DFT results

crystal  space group  system  functional  remark  result  measured
W7Ta  I4/mmm  -  GFN1-xTB (tight binding)  -  elastic tensor component C44 201.3 GPa; VRH Poisson's ratio 0.294; polycrystalline P-wave velocity 5.364 km s⁻¹; transverse elastic wave velocity in the polycrystal 2.899 km s⁻¹; Debye temperature from elastic constants 377.7 K  -
cubic perovskite BaLiH3  -  -  PET-OMat-S+D3(BJ) (machine-learned potential)  -  ΔHf -0.60 eV atom⁻¹  -
CdMgCa4P2As2  Cm  -  r2SCANh  -  calculated minimum direct band gap 2.264 eV  -
Ni3Co6WTi2  R3m  -  DFT-LDA  -  D(E) averaged from about 0.4 eV below to about 0.4 eV above EF 1.019 states/eV per atom  -
Pb4SSe2Te  C2/m  -0.75% equibiaxial strain in (001)  r2SCAN meta-GGA  -  length of lattice vector a 14.49 Å; cell length b 4.363 Å; c-axis length 7.648 Å; ρ 8.004 g/cm3; mean nearest-neighbour distance 3.061 Å; minimum distance from S to its nearest neighbors 3.016 Å  -
EuI3O9  P21/c  -  r2SCAN meta-GGA  -  Hill-averaged shear modulus GH 24.71 GPa; E_Hill 60.73 GPa; largest local magnetic moment (spin contribution) 6.045 μ_B; VRH Poisson's ratio 0.229; polycrystalline P-wave velocity 3.511 km s⁻¹; transverse elastic wave velocity in the polycrystal 2.082 km s⁻¹  -
SnAl2GaRhSc3Ge  Ima2  -  HSE06 hybrid DFT  -  cell volume per atom 18.3 A^3/atom  -
Zn4Li10O9  P42/nmc  +1% equibiaxial strain in (001)  SG4  -  hole effective mass (harmonic mean over directions) 1.649 m₀  -
CuInSn2O6  R3  +1% uniaxial strain along [11-20]  vdW-DF-cx  doubtful: the average over energy may be far from the value at the Fermi level itself, and can even change the other way  D(E) averaged from about 0.2 eV below to about 0.2 eV above EF 0.721 states/eV per atom  -
PtMo3B4  Pmmm  [100] axis strained uniaxially by +1.5%  r2SCAN meta-GGA  -  cell volume per atom 10.5 A^3/atom  -
GaBN2  P-6m2  P = 1 GPa  r2SCAN+D4  -  calculated band gap Eg 1.53 eV  -
La2GeI2  R-3m  P = 4 GPa  HSE06 hybrid DFT  -  calculated minimum direct band gap 0.535 eV  -
Sn2Pb2HgTe5  Cm  -  DFT-LDA  doubtful: it includes the strain energy of another functional's geometry  ΔHf -0.28 eV atom⁻¹  -
BiFeO4  I41/a  P = 1.5 GPa  HSE06 hybrid DFT  doubtful: the run may have ended in a false, metastable or unconverged electronic or spin state  calculated band gap Eg 0.00 eV  -
MnZr2S4  Fd-3m  FM state  HSE06 hybrid DFT  -  net spin moment 0.61 μB per atom  -
MoWRh2Co4  Amm2  -  mBEEF  -  net spin moment 0.44 μB per atom  -
Ni2Co3CuTa2  Cmmm  -  PBEsol+DMFT  -  maximum dynamically screened moment of a d shell in the paramagnetic state 0.017 μ_B; largest instantaneous d-shell magnetic moment 1.423 μ_B; quasiparticle mass enhancement 1.141  -
MgSr2BaAs2O  I4mm  -  DFT (PBEsol)  doubtful  hole effective mass (harmonic mean over directions) 0.355 m₀  -
SnGe3Pb6  I-4m2  -  TPSS  -  D(E) averaged from about 0.2 eV below to about 0.2 eV above EF 0.212 states/eV per atom  -
CS2  P42/mnm  P = 2 GPa  HSE06 hybrid DFT  -  calculated band gap Eg 3.10 eV  -
Cd2Zn2Hg2S3Se3  P1  P1 order with 75% unlike pairs  r2SCAN meta-GGA  -  ρ 6.001 g/cm3; mean nearest-neighbour distance 2.452 Å; length of lattice vector a 8.289 Å; cell length b 8.339 Å; c-axis length 9.210 Å  -
Sn4InNi2Au  P-3m1  -  r2SCAN+SOC  -  D(E) averaged from about 0.2 eV below to about 0.2 eV above EF 0.400 states/eV per atom  -
BiF3  P63/mmc  -  DFT (PBEsol)  -  cell volume per atom 12.8 A^3/atom  BiF3 (Fm-3m): volume 12.10 Å³/atom (295 K, diffraction)
V2U  Fd-3m  ε = +4.5% along [001], all other strain components zero  DFT (PBEsol)  without LO-TO splitting  top zone-centre optical mode 315 cm⁻¹  -
Cr3NbC4  Pm-3m  -3% equibiaxial strain in (001)  SCAN+rVV10  -  D(E) averaged from about 0.2 eV below to about 0.2 eV above EF 0.552 states/eV per atom; spin polarization P close to the Fermi level 71.62 %; largest local magnetic moment (spin contribution) 2.284 μ_B  -
MoB4  Immm  -  optB88-vdW  -  calculated band gap Eg 0.00 eV  -
Si5Ge2Sn3  Imm2  -  DFT (PBEsol)  -  D(E) averaged from about 0.2 eV below to about 0.2 eV above EF 0.049 states/eV per atom  -
ordered Ga0.25Al0.75N  C2/m  -  SevenNet-l3i5 (machine-learned potential)  -  cell volume per atom 8.7 A^3/atom  -
WNbCr2N4  P3m1  +0.8% equibiaxial strain in (0001)  r2SCAN meta-GGA  -  cell volume per atom 11.3 A^3/atom  -
Mo5Ti2  C2/m  -  HSE06 hybrid DFT  -  cell volume per atom 15.5 A^3/atom  -
Sn3Zn4SiP8  C2  -1.2% equibiaxial strain in (001)  PET-MAD-S 1.6 (machine-learned potential)  -  energy relative to the unstrained structure 2.962 meV per atom; average in-plane stress (σxx + σyy)/2 (tensile > 0) -1.847 GPa  -
CoCu2S3  Pmmn  -  r2SCAN meta-GGA  -  ΔHf -0.25 eV atom⁻¹  -